NiAs-type SnCu / LDA / E_form 0.0 eV/atom
SrNbNO₂ in I4cm, tetragonal, +1% uniaxial strain along [110], other dimensions held / r²SCAN0 / calculated VBM–CBM gap 3.8 eV; vs experimental value: unstrained SrNbNO2 (alloy, I4/mcm): band gap = 1.9 eV (optical absorption edge)
Mg₇S₂Se₃Te₂ in R3m, rhombohedral, +1% biaxial strain in the (0001) plane / PBEsol / frequency of the lowest Γ-point optical mode (negative values denote imaginary frequencies) 23.01 cm^-1 / average high-frequency dielectric constant 4.941 / static refractive index n(0) averaged over directions 2.223
L12 TaRh3 in Pm-3m / PET-OMAD-S (machine-learned potential) / cell volume per atom 14 Å³/atom; vs experimental value: volume = 14.38 Å³/atom (diffraction)
InGaSTe₂ in Cc, monoclinic / r²SCAN+D4 / me* 0.26 mₑ
BiFeO3 in R-3c / WC / net magnetic moment μ 0.8 μ_B/atom; vs experimental value: BiFeO3 (perovskite): saturation moment per atom = 0.01 μB (in a saturating field, 5 K, weak ferromagnetism of canted antiferromagnet, epitaxial film, SQUID magnetometry)
YAu4Sn in P6/mmm / optB88-vdW (remark: doubtful: it includes the strain energy of another functional's geometry) / E_form -0.5 eV/atom
LaAlSn in P6̄m2, hexagonal / r2SCAN (remark: doubtful) / Fermi velocity averaged over the Fermi surface 3.536 10⁵ m/s
Al6PSb5 in P3m1 / r2SCAN / hole effective mass (harmonic mean over directions) 0.266 mₑ
Ir₅Cu in P4/mmm, tetragonal / HSE06 / calculated VBM–CBM gap 0.0 eV
In2Br5Cl in P1 / LDA (remark: doubtful: it includes the strain energy of another functional's geometry) / E_form -1.2 eV/atom
Al6P5As in P3m1 / r2SCAN (remark: without LO-TO splitting) / highest optical phonon frequency at Γ 484 cm^-1
Pb₅SSe₃Te in I4mm, tetragonal, -2.25% uniaxial strain along [001] / PBEsol / energy difference ΔE with respect to the unstrained lattice 4.582 meV per atom / σ (uniaxial, tension positive) -2.634 GPa
Fe₅Ni in P4/mmm, tetragonal, +3% uniaxial strain along [001], other dimensions held / r2SCAN (remark: not the ground state) / average nearest-neighbor distance 2.473 angstrom / shortest bond length from Ni to its first coordination sphere 2.473 angstrom / first-shell Ni bond distance (max.) 2.534 angstrom
Sc2GeSe in R-3m, +1.12% shear strain between [0001] and [1-100] / OFR2 / electronic density of states near the Fermi level (within about 0.2 eV) 0.183 states/eV per atom / Fermi velocity averaged over the Fermi surface 5.429 10⁵ m/s / energy difference ΔE with respect to the unstrained lattice 0.476 meV per atom / shear stress τ 0.747 GPa
NaCd₂GaO₄ in I4̄2m, tetragonal / PBEsol / elastic Debye temperature θD 270.6 K
Ca₂SbBr in P4/mmm, tetragonal / HSE06 / calculated direct gap Eg,dir 0.738 eV
Li₃Ti₃Ir₃SnSi₂ in Imm2, orthorhombic / PBEsol (remark: without LO-TO splitting) / highest optical phonon frequency at Γ 490 cm^-1
MgZrZn₂ in P4/mmm, tetragonal / SOGGA / cell volume per atom 17 Å³/atom
CuRhPt₄Al₆ in I4/mmm, tetragonal / PET-OMat-S (machine-learned potential) / GH 33.87 GPa / aggregate Young's modulus Y (VRH) 93.82 GPa / elastic stiffness coefficient c11 220.5 GPa / elastic stiffness coefficient c12 98.76 GPa / elastic stiffness coefficient c13 136.5 GPa / elastic stiffness coefficient c33 129.2 GPa
TaNb₂Ag₆In₃ in Cmmm, orthorhombic / PBEsol / frequency of the lowest Γ-point optical mode (negative values denote imaginary frequencies) 61.60 cm^-1
Pb₂Cd₂S₃Te in Pm, monoclinic / MACE-MPA-0 (machine-learned potential) (remark: without LO-TO splitting) / highest optical phonon frequency at Γ 244 cm^-1
Ti₂Pd₂InGa in P6̄m2, hexagonal / HSE06 (remark: doubtful: it includes the strain energy of another functional's geometry) / E_form -0.6 eV/atom
CsLiTeBr₄Cl₂ in C2, monoclinic / PET-OMAD-S (machine-learned potential) / E_form -1.2 eV/atom